Computed values

Experimentally, Ag2CrO4 (Pnma) has an optical gap of 1.8 eV (at room temperature, by optical absorption, on a single crystal). HSE06 hybrid DFT gives Ag2CrO4 (space group Fd-3m) a calculated minimum vertical gap between the valence and conduction bands of 2.50 eV and a calculated electronic band gap Eg with SOC included of 2.44 eV.

r2SCAN meta-GGA predicts that CsMnO4 (space group Pnma) has an effective mass of electrons of 8.80 m_e.

r2SCAN meta-GGA gives fcc Y (space group Fm-3m) an ε2^inter(3 eV) of 8.3 and an ε2^inter(5 eV) of 2.8.

r2SCAN meta-GGA predicts that Zr3Au2Zn (space group P4/mmm) has a calculated electronic band gap Eg with SOC included of 0.00 eV.

In the lab, ZrNI (Pmmn) shows a density of 5.31 g/cm³ (FeOCl type, X-ray density, X-ray powder diffraction). r²SCAN+rVV10 predicts that α-ZrNI (space group Pmmn) has a rigidity modulus of 28.2 GPa, an elastic modulus (E) of 69.1 GPa, a Poisson ratio (ν) of 0.22, a density of 5.30 g/cm^3, a bulk modulus (K) of 30.1 GPa and a universal anisotropy index A^U of 5.2.

r2SCAN meta-GGA gives HfZrTi (space group P63/mmc) a Hf 5d electron count per atom (filled states) of 2.9, a DOS-weighted average of E − EF over occupied Hf 5d states of -1.73 eV, a Zr 4d electron count per atom (filled states) of 3.4, a DOS-weighted average of E − EF over occupied Zr 4d states of -1.56 eV, a Ti 3d electron count per atom (filled states) of 2.9 and a DOS-weighted average of E − EF over occupied Ti 3d states of -1.28 eV.

When Bi2O3 (cubic) is measured, the band gap is 2.9 eV (300 K, approximate). When Bi2O3 (β, tetragonal, P-421c) is measured, the band gap is 2.58 eV. r2SCAN meta-GGA gives Bi2O3 (space group Pbcn) a calculated minimum vertical gap between the valence and conduction bands of 2.48 eV and a calculated electronic band gap Eg with SOC included of 2.29 eV.

r2SCAN meta-GGA gives Y3Mg3AuAl2 (space group P-62m) a rigidity modulus of 41.4 GPa, an elastic modulus (E) of 103 GPa, a Poisson ratio (ν) of 0.24, a density of 4.68 g/cm^3, a bulk modulus (K) of 65.5 GPa and a universal anisotropy index A^U of 0.79.

Experiment gives PbO (litharge, P4/nmm) a refractive index of 2.67 (at 670.8 nm, in the basal plane). Experiment gives PbO (tetragonal (litharge)) a refractive index of 2.535 (single crystal, at 670.8 nm, along c, 298 K). r²SCAN+rVV10 shifted to the HSE06 gap gives PbO (space group Pmn21) a n (E ∥ a, λ = 589 nm) of 2.82, a refractive index nb at 589 nm of 2.61 and a nc(589 nm) of 2.77.

r²SCAN+rVV10 gives Rb2PmYSe4 (space group P2/m) (remark: 4f levels left out) a calculated VBM–CBM gap of 2.2 eV.

r2SCAN meta-GGA predicts that MgTiPt14 (space group P4/mmm) has a real dielectric function ε1(633 nm) of -18 and an imaginary part of the dielectric function at 633 nm of 36.

r²SCAN+rVV10 predicts that Cs2Te5 (space group Cmcm) has an electron effective mass along b of 0.14 m_e, a c-axis electron effective mass of 0.89 m_e and an electron effective mass me* along the a direction of 3.6 m_e.

r2SCAN meta-GGA predicts that Bi2MoO6 (space group Cmce) has an electron DOS effective mass of 0.75 m_e, an effective density of states in the conduction band at 300 K of 1.6e+19 per cm³, a splitting between the lowest and second-lowest conduction bands of 1.85 eV, a hole effective mass of 2.1 m_e, a mdh* of 7.7 m_e and an effective density of states for holes at T = 300 K of 5.4e+20 per cm³.

r2SCAN meta-GGA gives Li2AmSiO4 (space group I-42m) a magnetic moment on the americium atom of 6.22 μ_B.

r2SCAN meta-GGA gives Ca2Rh2Zn (space group Immm) an average Bader volume of Ca of 13.9 Å3, an average Bader volume of Rh of 26.9 Å3 and an average Bader volume of Zn of 18.6 Å3.

r2SCAN meta-GGA gives Sc4MgIr2Zn (space group R-3m) an average Bader volume of Sc of 11.1 Å3, an average Bader volume of Mg of 6.9 Å3, an average Bader volume of Ir of 36.2 Å3 and an average Bader volume of Zn of 19.6 Å3.

r2SCAN meta-GGA predicts that RhPdZnSn (space group I-4m2) has an ε2^inter(0.5 eV) of 37, an ε2^inter(0.75 eV) of 18, an ε2^inter(1 eV) of 12, an ε2^inter(1.25 eV) of 9.2, an ε2^inter(1.5 eV) of 8.4 and an ε2^inter(2 eV) of 9.1.

r2SCAN meta-GGA gives NaNd2IrO6 (space group P21/c) (remark: 4f levels left out; 4f moments left out) a band-gap shift per unit pressure of -4.6 meV/GPa, a calculated band-gap deformation potential dE_g/d ln V of 0.57 eV, a calculated change in the smallest direct energy gap per unit volumetric strain of 0.57 eV, a d ln μ/d ln V of the magnetic moment μ of 0.17 and a bulk modulus (K) of 125 GPa.

r2SCAN meta-GGA gives Pd2NiSi (space group Cmcm) a mean Bader charge on palladium atoms of -0.40 e, a mean Bader charge on nickel atoms of -0.05 e and a mean Bader charge on silicon atoms of 0.86 e.

r2SCAN meta-GGA predicts that Co4Rh (space group I4/m) has a rigidity modulus of 96.7 GPa, an elastic modulus (E) of 252 GPa, a Poisson ratio (ν) of 0.30, a density of 9.66 g/cm^3, a bulk modulus (K) of 210 GPa and a universal anisotropy index A^U of 1.3.

r2SCAN meta-GGA gives InSn2 (space group C2/m) a DOS at the Fermi level of 0.50 per eV per atom.

r2SCAN meta-GGA predicts that Sc6Ge2SbS3 (space group C2/m) has a small-sphere absorption in water over the 400–700 nm range of 17 μm²/μm³ and a small-sphere absorption in water over the 700–1350 nm range of 6.5 μm²/μm³.

r2SCAN meta-GGA gives Ta3Mn2Ru (space group P4/mmm) a principal EFG component Vzz at the Mn site of 0.15 ×10²¹ V/m², an EFG asymmetry parameter η at the Mn site of 0.00, a magnitude of the Mn quadrupole coupling constant of 1.22 MHz, a highest-frequency Mn NQR line of 0.367 MHz, a principal EFG component Vzz at the Ru site of 0.31 ×10²¹ V/m² and an EFG asymmetry parameter η at the Ru site of 0.00.

r²SCAN+rVV10 predicts that Rb5GaAs2 (space group R-3m) has a minimum gallium–arsenic bond distance d_min of 2.27 angstrom, a minimum rubidium–arsenic bond distance d_min of 3.49 angstrom and a minimum Rb–Rb interatomic distance of 4.21 angstrom.